DFT results

At the PBEsol level, SrCaZn (P4/nmm) shows an average volume per atom of 33.2 Å3/atom. At the LAK level, B2 NiMn (+4.5% uniaxial strain parallel to [001]) shows an average volume per atom of 13.3 Å3/atom. When unstrained NiMn (Pm-3m) is measured, the volume is 13.23 Å³/atom (diffraction). According to TPSS, Ti6O (#162) has an average volume per atom of 15.0 Å3/atom. In experiments on it, the volume is 15.43 Å³/atom (diffraction). At the N12 level, Hf5In (P4/mmm) shows an average volume per atom of 21.4 Å3/atom. At the GFN1-xTB (tight binding) level, fluorite-type NiSi2 (+1% uniaxial strain parallel to [110]) shows an average volume per atom of 15.0 Å3/atom. Experimentally, unstrained NiSi2 (Fm-3m) has a volume of 13.17 Å³/atom (diffraction). At the BEEF-vdW level, AgCuAl2 (#119) shows an average volume per atom of 15.6 Å3/atom. At the LDA level, InAl3Sb2P2 (P3m1) shows an average volume per atom of 25.4 Å3/atom. At the MACE-MPA-0 (machine-learned potential) level, SrRhSn (#129) (+2% uniaxial strain parallel to [110]) shows an average volume per atom of 27.5 Å3/atom. According to PBEsol, Pb6CdSe7 (#139) has an average volume per atom of 27.6 Å3/atom. At the PET-OMAD-S (machine-learned potential) level, MgZn3Se3Te (#38) (biaxially strained by -1.5% in the (001) plane) shows an average volume per atom of 24.4 Å3/atom. At the PET-OMat-S (machine-learned potential) level, Hg4Zn3Se2Te5 (#160) shows an average volume per atom of 32.0 Å3/atom. According to PBEsol, LaY3Rh4 (Cm) has an average volume per atom of 20.9 Å3/atom. According to HSE06+D3, CaAt2 (#164) has an average volume per atom of 44.8 Å3/atom. According to PBEsol, Mo (biaxially strained by +1.6% in the (111) plane) has an average volume per atom of 15.6 Å3/atom. Experimentally, unstrained Mo (Im-3m) has a volume of 15.57 Å³/atom (diffraction). According to PBEsol, Hf4IrAu (#123) (+2% uniaxial strain parallel to [001]) has an average volume per atom of 19.2 Å3/atom. At the r2SCAN level, zinc-blende BeS (#216) (biaxially strained by +1% in the (111) plane) shows an average volume per atom of 14.7 Å3/atom.